Simulation summary

| Crystal | Symmetry | System | Functional | Remark | Result | experiment |
|---|---|---|---|---|---|---|
| tetragonal Al3Mo2 | I4/mmm | - | GGA-PBE | - | electronic DOS in a window of about ±0.2 eV centered on the Fermi energy 0.538 states/eV per atom | - |
| TaWC | P3m1 | - | GGA-PBE | - | electronic DOS in a window of about ±0.2 eV centered on the Fermi energy 0.337 states/eV per atom; average Fermi velocity 6.583 10⁵ m/s; ħω_p (directional average) 5.631 eV; in-plane Drude plasma frequency 5.411 eV; c-axis Drude plasma frequency 6.047 eV; ρ × λ (directional average) 11.14 10⁻¹⁶ Ω m² | - |
| cubic NbO | Pm-3m | under an applied pressure of 3 GPa | GGA-PBEsol | doubtful | electronic DOS in a window of about ±0.2 eV centered on the Fermi energy 0.365 states/eV per atom | - |
| rock-salt ZrN | - | under an applied pressure of 5 GPa | optB88-vdW | - | electronic DOS in a window of about ±0.2 eV centered on the Fermi energy 0.334 states/eV per atom; average Fermi velocity 10.15 10⁵ m/s; ħω_p (directional average) 8.788 eV; ρ × λ (directional average) 6.630 10⁻¹⁶ Ω m² | ZrN (Fm-3m): plasma energy 8.08 eV (film, Drude-Lorentz fit to a published dielectric function) |
| orthorhombic BaSi | Cmcm | - | GGA-PBEsol | - | electronic DOS in a window of about ±0.2 eV centered on the Fermi energy 0.336 states/eV per atom; ħω_p (directional average) 2.012 eV; ρ × λ (directional average) 50.36 10⁻¹⁶ Ω m² | - |
| hexagonal TaVCP | P-6m2 | - | GGA-PBEsol | - | electronic DOS in a window of about ±0.2 eV centered on the Fermi energy 0.634 states/eV per atom; average Fermi velocity 3.592 10⁵ m/s | - |
| cubic Rb | Im-3m | +0.8% (001) biaxial strain | PBE+SOC | - | electronic DOS in a window of about ±0.2 eV centered on the Fermi energy 0.758 states/eV per atom; average Fermi velocity 8.128 10⁵ m/s; ħω_p (directional average) 4.330 eV; in-plane Drude plasma frequency 4.330 eV; c-axis Drude plasma frequency 4.329 eV; ρ × λ (directional average) 22.42 10⁻¹⁶ Ω m² | unstrained Rb (Im-3m): plasma energy 3.65 eV (from optical plasma edge, core polarisation neglected) |
| D022 Al3Nb | - | uniaxial [110] strain of +1% | GGA-PBE | - | electronic DOS in a window of about ±0.2 eV centered on the Fermi energy 0.135 states/eV per atom; E_strained − E_unstrained 1.422 meV per atom; axial stress under uniaxial loading (tensile positive) 2.816 GPa | - |
| PtIn2 | Fm-3m | - | r²SCAN | - | electronic DOS in a window of about ±0.2 eV centered on the Fermi energy 0.363 states/eV per atom; average Fermi velocity 11.87 10⁵ m/s; ħω_p (directional average) 7.988 eV; ρ × λ (directional average) 9.471 10⁻¹⁶ Ω m² | - |
| antiperovskite CdNi3N | - | +2% (001) biaxial strain | GGA-PBEsol | - | electronic DOS in a window of about ±0.2 eV centered on the Fermi energy 0.669 states/eV per atom; ħω_p (directional average) 3.330 eV; in-plane Drude plasma frequency 3.261 eV; c-axis Drude plasma frequency 3.464 eV; ρ × λ (directional average) 13.93 10⁻¹⁶ Ω m²; in-plane ρλ product 14.90 10⁻¹⁶ Ω m² | - |
| orthorhombic Hf2ZrC3 | Immm | - | GGA-PBE | - | electronic DOS in a window of about ±0.2 eV centered on the Fermi energy 0.143 states/eV per atom | - |
| tetragonal InGa2PBi2 | I-4m2 | - | r²SCAN+D4 | - | electronic DOS in a window of about ±0.2 eV centered on the Fermi energy 0.075 states/eV per atom | - |
| rock-salt LaSe | - | - | GGA-PBEsol | - | electronic DOS in a window of about ±0.2 eV centered on the Fermi energy 0.599 states/eV per atom; average Fermi velocity 6.818 10⁵ m/s; ħω_p (directional average) 5.494 eV; ρ × λ (directional average) 11.75 10⁻¹⁶ Ω m² | - |
| B2 PdCu | - | - | GGA-PBE | doubtful | electronic DOS in a window of about ±0.2 eV centered on the Fermi energy 0.680 states/eV per atom | - |
| tetragonal MoTa | P4/nmm | - | MS2 | - | electronic DOS in a window of about ±0.2 eV centered on the Fermi energy 0.608 states/eV per atom; average Fermi velocity 7.042 10⁵ m/s | - |
| hexagonal NbTiN2 | P-6m2 | - | AM05 | - | electronic DOS in a window of about ±0.2 eV centered on the Fermi energy 0.607 states/eV per atom; average Fermi velocity 2.452 10⁵ m/s | - |
| hexagonal close-packed Y | - | +1.5% biaxial (0001) strain at constant perpendicular cell length | AM05 | - | electronic DOS in a window of about ±0.2 eV centered on the Fermi energy 1.925 states/eV per atom; average Fermi velocity 2.683 10⁵ m/s; E_strained − E_unstrained 4.155 meV per atom; average in-plane stress (tensile positive) 1.467 GPa | - |
| CrB-type CaSi | - | - | DFT-LDA | - | electronic DOS in a window of about ±0.2 eV centered on the Fermi energy 0.458 states/eV per atom | - |
| cubic IrWGe2 | Fm-3m | - | GGA-PBE | - | electronic DOS in a window of about ±0.2 eV centered on the Fermi energy 0.566 states/eV per atom; average Fermi velocity 4.963 10⁵ m/s; ħω_p (directional average) 5.625 eV; ρ × λ (directional average) 9.690 10⁻¹⁶ Ω m² | - |
| Au | Fm-3m | - | r²SCAN | - | electronic DOS in a window of about ±0.2 eV centered on the Fermi energy 0.271 states/eV per atom; average Fermi velocity 14.26 10⁵ m/s | - |
| HfNbB2 | R-3m | - | r²SCAN | - | electronic DOS in a window of about ±0.2 eV centered on the Fermi energy 0.354 states/eV per atom; average Fermi velocity 6.874 10⁵ m/s; isotropic shear modulus μ (Hill approximation) 124.2 GPa; Young's modulus (Voigt–Reuss–Hill average) 310.2 GPa; elastic stiffness constant C11 358.8 GPa; elastic stiffness constant C12 116.2 GPa | - |
| trigonal Nb2Ti | P-3m1 | - | PBE+SOC | - | electronic DOS in a window of about ±0.2 eV centered on the Fermi energy 1.422 states/eV per atom; average Fermi velocity 2.771 10⁵ m/s | - |
| beta-MoB | Cmcm | - | revPBE | - | electronic DOS in a window of about ±0.2 eV centered on the Fermi energy 0.439 states/eV per atom; average Fermi velocity 5.845 10⁵ m/s | - |
| Zr2InN | P63/mmc | - | GGA-PBEsol | - | electronic DOS in a window of about ±0.2 eV centered on the Fermi energy 0.407 states/eV per atom | - |
| B2 RuTi | - | under an applied pressure of 3 GPa | GGA-PBEsol | - | electronic DOS in a window of about ±0.2 eV centered on the Fermi energy 0.268 states/eV per atom; average Fermi velocity 6.771 10⁵ m/s; isotropic shear modulus μ (Hill approximation) 122.1 GPa; Young's modulus (Voigt–Reuss–Hill average) 314.5 GPa; elastic stiffness constant C11 470.2 GPa; elastic stiffness constant C12 136.3 GPa | - |
| β-Sn | I41/amd | - | r²SCAN | - | electronic DOS in a window of about ±0.2 eV centered on the Fermi energy 0.445 states/eV per atom; average Fermi velocity 13.34 10⁵ m/s; ħω_p (directional average) 9.059 eV; in-plane Drude plasma frequency 9.321 eV; c-axis Drude plasma frequency 8.510 eV; ρ × λ (directional average) 8.688 10⁻¹⁶ Ω m² | - |
| trigonal CuAuGe2 | P-3m1 | - | RPBE | - | electronic DOS in a window of about ±0.2 eV centered on the Fermi energy 0.329 states/eV per atom; average Fermi velocity 10.20 10⁵ m/s | - |
| hexagonal Nb2BAs | P63/mmc | cell parameters taken from Nb2CAs | GGA-PBEsol | - | electronic DOS in a window of about ±0.2 eV centered on the Fermi energy 0.281 states/eV per atom | - |
| rhombohedral TiVC | R3m | cell parameters taken from ZrTiC | r²SCAN | - | electronic DOS in a window of about ±0.2 eV centered on the Fermi energy 1.076 states/eV per atom; average Fermi velocity 2.337 10⁵ m/s; ħω_p (directional average) 3.748 eV; in-plane Drude plasma frequency 3.769 eV; c-axis Drude plasma frequency 3.703 eV; ρ × λ (directional average) 9.594 10⁻¹⁶ Ω m² | - |
| VWSi4 | P4/mmm | - | r²SCAN | - | electronic DOS in a window of about ±0.2 eV centered on the Fermi energy 0.288 states/eV per atom; isotropic shear modulus μ (Hill approximation) 183.3 GPa; Young's modulus (Voigt–Reuss–Hill average) 425.7 GPa; elastic stiffness constant C11 353.2 GPa; elastic stiffness constant C12 148.0 GPa; elastic stiffness constant C13 95.02 GPa | - |
| tetragonal TiZr2HfN4 | P4/mmm | - | r²SCAN | - | electronic DOS in a window of about ±0.2 eV centered on the Fermi energy 0.381 states/eV per atom; isotropic shear modulus μ (Hill approximation) 169.1 GPa; Young's modulus (Voigt–Reuss–Hill average) 420.1 GPa; elastic stiffness constant C11 588.2 GPa; elastic stiffness constant C12 113.9 GPa; elastic stiffness constant C13 113.6 GPa | - |
| L10 ZnPt | - | under an applied pressure of 2.5 GPa | r²SCAN | - | electronic DOS in a window of about ±0.2 eV centered on the Fermi energy 0.203 states/eV per atom; average Fermi velocity 11.94 10⁵ m/s | - |